Calculated properties

Ti2Ni2In (P42/mnm), (101) surface, no spin | DFT (r2SCAN) | surface energy: 1.79 J/m2
Ca2PN3 (Cmc21), (100) surface | DFT (r2SCAN) | ionization energy: 2.18 eV
tetragonal SmScSi (#139) | DFT (r2SCAN) | shear modulus: 51 GPa | Young's modulus: 125 GPa
monoclinic FeAlTiO5 (#12) | r2SCAN+U | formation energy: -2.80 eV/atom
monoclinic MgVSi2O6 (#15) | DFT (r2SCAN) | formation energy: -2.88 eV/atom
orthorhombic Pd2Se3(001) surface (#59) | RPA, on RPBE's structures | adsorption energy of H in the RPA: 1.00 eV
CsCl-type SrO | DFT (r2SCAN) | volume: 14.9 Å³/atom; vs experiment: SrO (Fm-3m): volume = 17.18 Å³/atom (diffraction)
Ti5Rh6Al (Immm) | DFT (LDA) | formation energy: -0.84 eV/atom